First-principles data

At the r2SCAN level, cadmoindite (cadmium thioindate) shows a cell volume per atom of 23.2 Å³ per atom. When it is measured, the volume is 22.48 Å³/atom (diffraction).
According to HSE06, AlCrTi<sub>2</sub>Ta<sub>2</sub>O<sub>12</sub> (space group Cmmm) has a calculated band gap E<sub>g</sub> of 3.56 eV.
According to HSE06, perovskite YGaO3 (space group Pnma) has a calculated minimum direct energy gap of 5.82 eV.
At the a learned potential, on a structure that the potential relaxed and DFT didn't level, Ga2WN4 (space group R-3) shows a V<sub>MLIP</sub> (MLIP-relaxed geometry, not DFT-relaxed) of 13.72 Å³ per atom, a formation energy from a machine-learning potential on its own relaxed structure without DFT relaxation of -0.336 eV atom⁻¹ and a MLIP energy above competing phases (MLIP-relaxed structure, no DFT relaxation) of 191 meV/atom.
At the r2SCAN level, a (0 0 1) slab of Ca<sub>2</sub>Ru<sub>2</sub>Al<sub>2</sub>B (space group I4/mmm) shows a workfunction of 2.80 eV.
At the HSE06 level, ordered Mg<sub>0.5</sub>Cd<sub>0.5</sub>Ta<sub>2</sub>O<sub>6</sub> (space group Cmmm) shows a net magnetization of 0.00 μ_B/atom.
According to band alignment (HSE06, as a correction to r2SCAN+rVV10), the (100) surface of Ac4GaN5 (space group Cmc21) (against: water) (remark: about 0.8 eV less on a face of like energy) has a CBM energy above the H⁺/H₂ level at pH 7 (HSE06) of 2.89 eV.
At the r2SCAN+rVV10 level, beta-V2O5 (space group P21/m) shows a ΔE<sub>f</sub> of -2.49 eV atom⁻¹. Experiment gives V2O5 (Pmmn) a formation enthalpy of -373 kcal/mol (298 K).
At the r2SCAN level, ScNi<sub>4</sub>As<sub>2</sub> (space group Cmmm) shows a net magnetization of 0.00 μ_B/atom.
According to r2SCAN+rVV10, a (10-13) slab of Lu<sub>2</sub>ZrN<sub>2</sub> (space group P-3m1) has a surface energy σ of 1.66 J/m².
According to r2SCAN, ZrRu3C (space group Pm-3m) has a cell volume per atom of 13.5 Å³ per atom.
At the r2SCAN+rVV10 level, BaRuP<sub>2</sub>O<sub>7</sub> (space group P2<sub>1</sub>/c) shows a cell volume per atom of 13.3 Å³ per atom.